With PBE, we obtain for Cu2InAlO4 (P-3m1, No. 164) (remark: without LO-TO splitting) a top zone-centre optical mode of 719 1/cm.

With PBEsol, we obtain for CaRuO3 (Imma, No. 74) a net magnetization of 0.28 μ_B/atom.

With r²SCAN, we obtain for Ag2AlInTe4 (I-4, No. 82) (ε_biax = -0.8% in the (001) plane) a lattice strain perpendicular to the (001) planes of 1.086 %.

With r2SCAN+rVV10, we obtain for MgCdGe2O4 (P4mm) an atomic volume of 13.2 Å^3/atom.

With MACE-MPA-0+D3(BJ) (machine-learned potential), we obtain for SbBN2 (R3) an atomic volume of 15.3 Å^3/atom.

Calculations on TaMo3Se8 (Imm2, No. 44) with r2SCAN+rVV10 (remark: doubtful: it includes the strain energy of another functional's geometry) yield a ΔH_f of -0.78 eV per atom.

With PET-OMat-S (machine-learned potential), we obtain for bcc Na an atomic volume of 36.9 Å^3/atom. In experiments on it, the volume is 37.98 Å³/atom (78 K, diffraction).

Calculations on Sb2SSeTe (R3m) with PBE+D3(BJ) yield a ΔH_f of -0.26 eV per atom.